Calculated properties

Within DFT (PBE), LiAuSn (#194) is found to have a density of states within about 0.2 eV of the Fermi level of 0.279 states/eV per atom.
Within PET-OMat-S (machine-learned potential), the (11-20) face of InGa2P3 (#156) (5.9 Å film) is found to have a surface energy of 0.67 J/m².
La4Y2O9 (C2/m) was studied in DFT-LDA (remark: doubtful: it includes the strain energy of another functional's geometry), where its energy of formation equals -3.82 eV per atom.
Within MACE-MPA-0 (machine-learned potential), a neutral zirconium-site vacancy (V_Zr) in Hf3ZrO8 (#111) (48-atom cell, from the pure elements) is found to have a defect formation energy of 13.40 eV.
Within DFT (PBE), a neutral nitrogen-site vacancy (V_N) (next to 2 Hf, 1 Nb and 3 Ti) in HfTi2Nb2N5 (#12) (30-atom cell, from the pure elements) (remark: doubtful: it includes the strain energy of another functional's geometry) is found to have a defect formation energy of 2.81 eV.
Within DFT (PBEsol), the (001) face of beta-caesium chloride (13.8 Å film) is found to have a mean distance to the nearest neighbour of 3.411 Å, a distance between the film's outermost nuclei of 10.31 Å and a shortest distance between two atoms of 3.407 Å.
NaO3Br (#198) was studied in DFT (PBEsol), where its volume equals 14.9 Å³ per atom. In experiments on it, the volume is 15.09 Å³/atom (diffraction).
lanthanum scandium oxide (#167) was studied in DFT (PBEsol), where its mean electronic relative permittivity equals 5.122, its long-wavelength refractive index (mean over directions) equals 2.263 and its birefringence (extraordinary less ordinary index) equals -0.108. As measured, LaScO3 (Pnma) has a refractive index of 2.15 (film, ellipsometry at 400 nm).
Within PBE0@PBE, a two-dimensional structure of Sb4S3Se3 (#26) (2 layers) (remark: doubtful) is found to have an ionization potential of 5.69 eV.
Within r2SCAN meta-GGA, a (11-20) film of MoC (about 7 Å thick, with Si for the outermost C) is found to have a theoretical band gap of 0.00 eV.
Within rev-vdW-DF2, HfZrTi2Se8 (#156) is found to have a density of states within about 0.4 eV of the Fermi level of 0.308 states/eV per atom.
Within PET-OMat-S (machine-learned potential), the (010) face of TaWMo2Si8 (#35) (7.9 Å film) is found to have a surface energy of 2.10 J/m².
Within PBE+D3, a neutral arsenic antisite on the phosphorus site (As_P) (next to 3 Al and 1 Ga) in GaAl3P2As2 (#6) (32-atom cell, from the pure elements) (remark: doubtful: it includes the strain energy of another functional's geometry) is found to have a defect formation energy of 0.26 eV.
A two-dimensional structure of CdCl2-type nickel dichloride (#166) (2 layers) was studied in LDA+U, where its electron affinity equals 4.99 eV.
SnGeSi (Cm) was studied in HSE06 hybrid DFT (remark: doubtful: the step to a band edge, which was taken from another method's bands, may not hold here), where its theoretical band gap equals 0.61 eV.
A neutral oxygen-site vacancy (V_O) (next to 1 Si) in Zr2GeSiO8 (#82) (24-atom cell) was studied in mBJ, where its theoretical widest gap near the Fermi level equals 3.095 eV and its theoretical gap between filled and empty levels equals 3.095 eV.
Within PBE+D3(BJ), a two-dimensional structure of Hf3Se5Te (#146) (2 layers) (remark: doubtful: the gap is so narrow that the bands may be inverted) is found to have a mean electron mass of 0.30 electron masses.
Within MACE-MPA-0+D3(BJ) (machine-learned potential), a neutral Na vacancy (site 2 of 2) in Na2TaNbO6 (R3) (40-atom cell, from the pure elements) is found to have a defect formation energy of 3.84 eV.
Within HSE06 hybrid DFT, the (001) surface of Sb2O3 (Pccn) (10.8 Å film) is found to have a theoretical smallest direct gap of 3.059 eV. Measurements on bulk Sb2O3 (Pccn) find a band gap of 3.32 eV (powder, UV-Vis diffuse reflectance).
The (11-20) face of CdHgTe2 (#156) (6.9 Å film) was studied in PBE+D3(BJ), where its ionization potential equals 5.19 eV.
ScInAl2O6 (#146) was studied in r2SCAN meta-GGA, where its theoretical widest gap near the Fermi level equals 4.040 eV and its theoretical gap between filled and empty levels equals 4.040 eV.
Within DFT (PBE), a copper-for-zinc substitution (Cu_Zn) in CdHgZnS3 (#156) (under +2% of biaxial strain in the (0001) plane (on the ordered crystal's own axes), 1 in 4) (remark: doubtful) is found to have a net spin moment of the cell of 0.445 μB and a largest spin moment on one atom of 0.161 μB.
Within DFT (PBE), a neutral hafnium-site vacancy (V_Hf) (site 1 of 3) in Hf3ZrNb2N6 (#156) (36-atom cell) is found to have a mean outward shift of the defect site's first shell of neighbours of 0.096 Å and a largest shift of a host atom of 0.174 Å.
Within PBE+D3(BJ), a two-dimensional structure of In5GaSe6 (#8) (1 layer) is found to have an energy of formation of -0.42 eV per atom.
SiGe7 (#215) was studied in DFT (PBEsol), where its shear modulus (Hill average) equals 51.28 GPa, its Young's modulus (Hill average) equals 124.2 GPa, its energy of mixing from Si and Ge in the Fd-3m structure equals 5.595 meV/atom, its Poisson's ratio (Hill average) equals 0.211, its Vickers hardness (empirical estimate) equals 7.743 GPa and its longitudinal speed of sound in a polycrystal equals 5.305 km/s.
The (010) face of SnGeSb2Te5 (#8) (9.3 Å film) was studied in r2SCAN meta-GGA, where its work function equals 4.76 eV.
Within DFT (PBEsol), Al2S3 (R-3c) is found to have a theoretical band gap of 2.39 eV. Measurements on Al2S3 (wurtzite) find a band gap of 4.1 eV (298 K).
Within DFT (PBE), an iodine-for-bromine substitution (I_Br) in a sheet of Ge2PBr (1 in 8) is found to have a lattice constant a of 3.787 Å, a lattice constant b of 4.617 Å, a height between the outermost atoms of 8.877 Å, a mean distance from the doped site to its 2 nearest neighbours of 2.884 Å and a change in area per atom of 0.290 %.
Cs2MnH3F3 (#42) was studied in HSE06 hybrid DFT, where its net moment equals 0.33 μB per atom.
ScInSi2O7 (#5) was studied in DFT (PBE), where its static permittivity equals 10.0.
The (110) surface of Ta2ReRu (Fm-3m) (4.5 Å film) was studied in DFT (PBEsol), where its density of states within about 0.2 eV of the Fermi level equals 0.729 states/eV per atom.
Within DFT (PBEsol), a neutral gallium-site vacancy (V_Ga) (next to 3 P and 1 Sb) in Ga2PSb (#156) (36-atom cell) is found to have a density of states within about 0.4 eV of the Fermi level of 0.190 states/eV per atom.